First-principles data

We ran GGA-PBEsol on Fe1 V2 Zn5 in C222, #21 (remark: doubtful: two programs disagree under PBEsol) and found that its magnetic moment per atom is 0.1 Bohr magnetons per atom.
When Ir3 Nd2 Pt1 in R3̄m, #166 is calculated with LDA+U, the magnetic moment per atom is 1.0 Bohr magnetons per atom.
We ran HSE06 hybrid DFT on F6 In2 Mo1 Na1 in Fm3̄m, #225 and found that its magnetic moment per atom is 0.3 Bohr magnetons per atom.
We ran GGA-PBEsol on CrSnS2 in R-3m (remark: not the ground state) and found that its magnetic moment per atom is 0.7 Bohr magnetons per atom.
When NiAgGaAl in F-43m (on the lattice of NiCuGaAl) is calculated with r2SCAN+rVV10, the magnetic moment per atom is 0.0 Bohr magnetons per atom.
We ran WC on L10 MnPd in P4/mmm and found that its magnetic moment per atom is 0.0 Bohr magnetons per atom.
We ran GGA-PBEsol on Mn1 Pt5 in Cmmm, #65 and found that its magnetic moment per atom is 0.7 Bohr magnetons per atom.
We ran mBEEF on Al1 Fe1 Ir1 Ta1 in F4̄3m, #216 and found that its magnetic moment per atom is 0.2 Bohr magnetons per atom.
We ran AM05 on Au2 Co1 Cu1 Sn2 in Immm, #71 (+1.5% [100] uniaxial strain) (remark: not the ground state) and found that its magnetic moment per atom is 0.1 Bohr magnetons per atom.
We ran r2SCAN-L on VFe3 in Pm-3m (+0.5% uniaxial strain along [111]) (remark: doubtful) and found that its magnetic moment per atom is 1.2 Bohr magnetons per atom.
We ran v2-sregTM on Al4 Fe1 Mn3 in P4/mmm, #123 (under biaxial strain of -1.5% in the (110) plane) and found that its magnetic moment per atom is 0.8 Bohr magnetons per atom.
We ran GGA-PBEsol on CuAl2-type FeGe₂ and found that its magnetic moment per atom is 0.4 Bohr magnetons per atom.
When As2 Cu1 O8 Zn2 in P1̄, #2 is calculated with r2SCAN+rVV10, the magnetic moment per atom is 0.1 Bohr magnetons per atom.
We ran DFT-LDA on ordered Mo₀.₂₅W₀.₇₅O₂ in Pm3̄m, #221 (remark: doubtful: a missing or small moment may come from starting with too little spin, or none) and found that its magnetic moment per atom is 0.1 Bohr magnetons per atom.
We ran PBEsol+SOC on ordered Zr₀.₅Ti₀.₅Cl₂F in I4/mmm, #139 and found that its magnetic moment per atom is 0.2 Bohr magnetons per atom.
We ran HSE06 hybrid DFT on Mn3Fe2RuNi3Ga3 in Imm2 and found that its magnetic moment per atom is 1.5 Bohr magnetons per atom.
When Co1 O3 Ta1 in R3̄, #148 is calculated with BLYP, the magnetic moment per atom is 0.4 Bohr magnetons per atom.
When Ni1 Pd5 in P4/mmm, #123 is calculated with OFR2, the magnetic moment per atom is 0.4 Bohr magnetons per atom.
We ran optB88-vdW on Ni1 O3 Zr1 in R3̄, #148 and found that its magnetic moment per atom is 0.4 Bohr magnetons per atom.
We ran r2SCAN meta-GGA on Ag5 Fe4 in I4/mmm, #139 and found that its magnetic moment per atom is 1.3 Bohr magnetons per atom.
We ran mBEEF on L21 MnCo₂Sn (+3.38% [110]/[001] shear strain) and found that its magnetic moment per atom is 1.3 Bohr magnetons per atom. As measured, MnCo2Sn (Fm-3m) has a net moment of 1.26 μB/atom (at 5 K, by SQUID magnetometry, on a polycrystal).
We ran MS-B86bl on Fe3In in Pm-3m and found that its magnetic moment per atom is 1.8 Bohr magnetons per atom.
We ran GGA-PBEsol on Co1 F6 Pb1 in R3̄, #148 and found that its magnetic moment per atom is 0.4 Bohr magnetons per atom.
When Br5 Fr2 Mo1 O1 in I4mm, #107 is calculated with r2SCAN meta-GGA, the magnetic moment per atom is 0.1 Bohr magnetons per atom.